DFT results

Task: estimate the DFT-LDA result for an ultrathin sheet of indium monoselenide (InSe).
Answer: electron affinity (EA) 4.4 eV

Task: estimate the DFT (PBEsol) result for orthorhombic ordered W₀.₅Mo₀.₅O₃ in Cmm2, orthorhombic (initial structure: Cmm2, variant 1) (remark: doubtful).
Answer: static εr 23

Task: estimate the DFT (PBE) result for tetragonal CCrNNb in P4/mmm, tetragonal (constrained to the TiNbCN lattice).
Answer: net spin moment 0.6 Bohr magnetons per atom

Task: estimate the r2SCAN meta-GGA result for skutterudite-type nickel triphosphide.
Answer: density of electronic states g(E) within roughly 0.4 eV on either side of the Fermi level 0.405 states/eV per atom

Q: What does DFT (PBEsol) give for rhombohedral HfNSiTi in R3m, rhombohedral?
A: The enthalpy of formation is -1.2 eV per atom.

Task: estimate the DFT (PBE) result for monoclinic ordered ZnHf₀.₅Ti₀.₅O₃ in C2/m, monoclinic.
Answer: hole effective mass (harmonic mean over directions) 0.853 m_e

Q: What does PBE+D3(BJ) give for orthorhombic AlB₃P₄ in Pmm2, orthorhombic?
A: The atomic volume is 17 Å³/atom.

Q: What does SevenNet-0 (machine-learned potential) give for orthorhombic ordered Ba₀.₅Ca₀.₅TiO₃ in Imm2, orthorhombic ([100] axis strained uniaxially by -2%)?
A: The E_strained − E_unstrained is 3.081 meV per atom and the tension-positive uniaxial stress is -3.927 GPa.

Task: estimate the DFT (PBE) result for orthorhombic MoNbW₂ in Pmmm, orthorhombic ((001) in-plane biaxial strain of -0.5%).
Answer: atomic volume 16 Å³/atom

Task: estimate the DFT (PBEsol) result for rhombohedral ordered Cd₀.₅Zn₀.₅SnO₃ in R3, rhombohedral ((101̄0) in-plane biaxial strain of +1%).
Answer: lattice parameter c 14.56 Å, D_calc 6.880 g cm⁻³, ⟨dNN⟩ 2.068 Å, smallest first-neighbour distance of tin 2.042 Å, longest center-to-vertex distance in the Sn coordination polyhedron 2.151 Å and out-of-plane strain ε⊥ for the (101̄0) orientation -0.875 %

Q: What does DFT (PBE) give for orthorhombic ordered W₀.₅Mo₀.₅ in Cmmm, orthorhombic ((100) in-plane biaxial strain of -2%) (remark: without LO-TO splitting)?
A: The maximum zone-center phonon frequency (no LO-TO splitting) is 268 cm^-1.

Task: estimate the MACE-MPA-0 (machine-learned potential) result for CdHgAsI in R3m (+2.25% biaxial strain in the (11-20) plane, other dimensions held).
Answer: E_strained − E_unstrained 7.198 meV per atom and ⟨σ∥⟩ (tension positive) 1.347 GPa

Q: What does DFT (PBEsol) give for cubic Au₄OS in P4̄3m, cubic (remark: doubtful)?
A: The calculated direct gap Eg,dir is 1.085 eV.

Q: What does PET-OMat-S (machine-learned potential) give for monoclinic Al₃As₂Ga₂N₃ in Cm, monoclinic (remark: without LO-TO splitting)?
A: The maximum zone-center phonon frequency (no LO-TO splitting) is 679 cm^-1.

Q: What does DFT (PBEsol) give for InScMn2O6 in P-3m1?
A: The enthalpy of formation is -2.2 eV per atom.

Q: What does PET-MAD-S 1.6 (machine-learned potential) give for trigonal ordered MgSe₀.₇₅Te₀.₂₅ in P3m1, trigonal ([11̄00] axis strained uniaxially by +1.6%)?
A: The atomic volume is 28 Å³/atom.

Q: What does MACE-MPA-0 (machine-learned potential) give for Bi2FeAlO6 in R3 (remark: not the ground state)?
A: The arithmetic mean of the Voigt and Reuss shear moduli is 48.39 GPa, the Hill-averaged Young's modulus is 125.8 GPa, the C11 is 220.6 GPa, the C12 is 106.4 GPa, the C13 is 38.21 GPa and the C33 is 164.9 GPa.

Task: estimate the r2SCAN meta-GGA result for monoclinic ordered Ta₀.₅Nb₀.₅WO₄ in Pm, monoclinic ([001] axis strained uniaxially by +2%).
Answer: calculated electronic band gap 0.0 eV

Q: What does WC give for tetragonal LaLiSb₂ in P4/nmm, tetragonal ((001) in-plane biaxial strain of -0.75%) (remark: doubtful)?
A: The density of electronic states g(E) within roughly 0.2 eV on either side of the Fermi level is 0.199 states/eV per atom.

Q: What does PET-OMat-S (machine-learned potential) give for orthorhombic LaZn₂ in Imma, orthorhombic?
A: The atomic volume is 23 Å³/atom.
In the lab, it shows a volume of 23.00 Å³/atom (diffraction).

Q: What does GW (G0W0@PBE) give for monoclinic silica (SiO₂) in Cc, monoclinic?
A: The calculated direct gap Eg,dir is 8.702 eV.
Experiment gives SiO2 (P42/mnm) an optical gap of 8.75 eV (single crystal, 290 K, optical absorption threshold).

Q: What does DFT (PBEsol) give for C15 Ir₂Sc?
A: The Poisson's ratio (Voigt–Reuss–Hill average) is 0.298, the longitudinal acoustic velocity (polycrystalline average) is 5.163 km/s, the isotropic aggregate VS is 2.767 km/s and the Debye temperature (elastic) is 362.3 K.

Task: estimate the DFT (PBE) result for β-silicon nitride in P6₃/m, hexagonal (relaxed from P63).
Answer: calculated electronic band gap 4.2 eV
Measurements on Si3N4 (amorphous) find a band gap of 5.0 eV (298 K).

Q: What does HSEsol give for rhombohedral GeSb₂Se₄ in R3̄m, rhombohedral?
A: The calculated electronic band gap is 0.0 eV.

Q: What does DFT (PBEsol) give for TaNb2MoCo8 in R3m (+2% biaxial strain in the (0001) plane)?
A: The out-of-plane strain ε⊥ for the (0001) orientation is -1.338 %.

Task: estimate the optB86b-vdW result for theta-Al₂Cu ((001) in-plane biaxial strain of +2%) (remark: doubtful: the k-mesh, or the interpolation on it, may be too coarse).
Answer: density of electronic states g(E) within roughly 0.2 eV on either side of the Fermi level 0.325 states/eV per atom

Task: estimate the HSE06 hybrid DFT result for monoclinic iron phosphorus trisulfide (FePS₃) in C2/m, monoclinic ((001) in-plane biaxial strain of +1.2%) (remark: not the ground state).
Answer: calculated direct gap Eg,dir 2.713 eV and maximum atom-resolved spin moment 3.525 Bohr magnetons
Experiment gives unstrained FePS3 (monoclinic layered, C2/m) an ordered moment of 4.52 μB (single crystal, for Fe, 2 K, single-crystal neutron diffraction).

Task: estimate the DFT (PBEsol) result for monoclinic ordered PtCoGe₀.₅Si₁.₅ in Pm, monoclinic ((001) in-plane biaxial strain of -2.4%).
Answer: density of electronic states g(E) within roughly 0.2 eV on either side of the Fermi level 0.211 states/eV per atom and ⟨σ∥⟩ (tension positive) -8.837 GPa

Task: estimate the DFT-LDA result for V2S3Se in P-6m2 (-1.5% biaxial strain in the (0001) plane).
Answer: density of electronic states g(E) within roughly 0.4 eV on either side of the Fermi level 0.732 states/eV per atom, spin polarization near EF -5.31 % and maximum atom-resolved spin moment 0.469 Bohr magnetons

Q: What does DFT (PBE) give for hexagonal AlC₂GeHf₄ in P6̄m2, hexagonal?
A: The enthalpy of formation is -0.8 eV per atom.

Q: What does HSE06@PBE give for orthorhombic AuBiO₆Sn₂ in Pmm2, orthorhombic?
A: The calculated electronic band gap is 1.3 eV.

Q: What does r2SCAN meta-GGA give for monoclinic CO₄Si in C2, monoclinic?
A: The electron band mass is 0.58 m_e.